{"formula": "NaCuF3 (001) surface", "sg": "Pnma", "case": "8.1 Å film", "xc": "HSE06", "EA [eV]": 4.00}
{"formula": "WTe2", "case": "point defect Se_Te in a sheet, 7.14% Se", "xc": "PBEsol", "remark": "doubtful", "EA [eV]": 3.56}
{"formula": "PbTiO3 (010) surface", "sg": "C2/m", "case": "5.7 Å film", "xc": "PBEsol", "EA [eV]": 2.90}
{"formula": "Mo2Se3Te", "case": "ultrathin sheet", "xc": "r2SCAN", "remark": "doubtful", "EA [eV]": 4.24}
{"formula": "rock-salt SnSe (110) surface", "case": "12.6 Å film", "xc": "optB88-vdW", "EA [eV]": 4.08, "observed": "SnSe (orthorhombic (GeS-type, Pnma)): electron affinity 4.03 eV ((100) face, photoemission plus optical absorption)"}
{"formula": "RbLi2F3 (100) surface", "sg": "I4/mmm", "case": "7.7 Å film", "xc": "PBEsol", "EA [eV]": 1.03}
{"formula": "CaZnO2 (10-10) surface", "sg": "P3_121", "case": "15.7 Å film", "xc": "PBEsol", "EA [eV]": 2.45}
{"formula": "CdZn3S4 (010) surface", "sg": "Cm", "case": "5.8 Å film", "xc": "PBEsol", "EA [eV]": 3.66}
{"formula": "BaMgO2 (010) surface", "sg": "Pnma", "case": "5.2 Å film", "xc": "r2SCAN", "EA [eV]": 1.41}
{"formula": "LaO2 (010) surface", "sg": "C2/m", "case": "6.1 Å film", "xc": "r2SCAN", "EA [eV]": 0.87}
{"formula": "MgZnO2 (100) surface", "sg": "Pna2_1", "case": "5.7 Å film", "xc": "PBEsol", "EA [eV]": 3.52}
{"formula": "InTaOBr4", "sg": "C2", "case": "ultrathin sheet, 1 layer", "xc": "PBEsol", "EA [eV]": 5.29}
{"formula": "TiGeO4 (110) surface", "sg": "C2/m", "case": "3.5 Å film", "xc": "HSE06", "EA [eV]": 4.17}
{"formula": "NbOBr2", "case": "point defect Sb_Nb in a sheet, 1 in 8", "xc": "r2SCAN+SOC", "EA [eV]": 5.10}
{"formula": "HfZrSnS6", "case": "ultrathin sheet", "xc": "PBEsol", "EA [eV]": 5.89}
{"formula": "LiPF6 (110) surface", "sg": "Fm-3m", "case": "12.9 Å film", "xc": "optB88-vdW", "EA [eV]": 2.46}